Computed values

crystal; symmetry; theory; remark; formation enthalpy [eV/atom]; measured
Sn2Pt2S6TeSe; No. 8; vdW-DF2; doubtful: it includes the strain energy of another functional's geometry; -0.29; -
La10CuAu; No. 139; BEEF-vdW; -; -0.15; -
Hg6S5Se; No. 157; rev-vdW-DF2; -; -0.20; -
Hf4Ta3WSi4; I-42m; GGA-PBEsol; -; -0.68; -
LaPO4; I41/a; GGA-PBEsol; -; -3.05; LaPO4 (monoclinic, P21/c): formation enthalpy -1912.5 kJ/mol (298 K)
ordered Ti0.5Zr0.5O2; No. 26; SCAN; doubtful: it includes the strain energy of another functional's geometry; -3.46; ZrTiO4 (Pbcn): formation enthalpy -2024.1 kJ/mol (298 K)
Sn4Se5; No. 87; MACE-MPA-0 (machine-learned potential); -; -0.39; -
Al4GaN4As; No. 44; GGA-PBEsol; -; -0.88; -
LaRhTe; No. 216; OFR2; -; -1.20; -
InAl4BAs6; No. 156; SevenNet-0 (machine-learned potential); -; -0.24; -
Ir4N; No. 221; optB86b-vdW; -; 0.77; -
CsLiHgSe2; No. 119; PET-MAD-S 1.6 (machine-learned potential); -; -1.05; -
RbK4AuSb2; R-3m; GGA-PBEsol; -; -0.45; -
M-YTaO4; -; AM05; doubtful: it includes the strain energy of another functional's geometry; -3.35; formation enthalpy -2067 kJ/mol (powder, 298 K, oxide melt solution calorimetry)
Sr2Ni2Si5Ge; No. 38; DFT-LDA; doubtful: it includes the strain energy of another functional's geometry; -0.55; -
InB5P4As2; No. 156; r2SCAN meta-GGA; -; -0.24; -
ordered InAs0.8Sb0.2; No. 119; HSE06 hybrid DFT; -; -0.32; -
Ti4CN; I-4m2; WC; doubtful: it includes the strain energy of another functional's geometry; -1.15; -
TiTaAl2; No. 10; HSE06 hybrid DFT; -; -0.16; -
TaO2H; R3m; SCAN+rVV10; -; -1.82; -
Mo2RhIr; No. 47; PET-MAD-S 1.6 (machine-learned potential); -; -0.21; -
Hf2ZrC3; No. 139; WC; doubtful: it includes the strain energy of another functional's geometry; -0.99; -
InGaAl2P4; No. 8; MACE-MPA-0 (machine-learned potential); -; -0.46; -
chalcopyrite MgSiSb2; -; r2SCAN meta-GGA; -; -0.12; -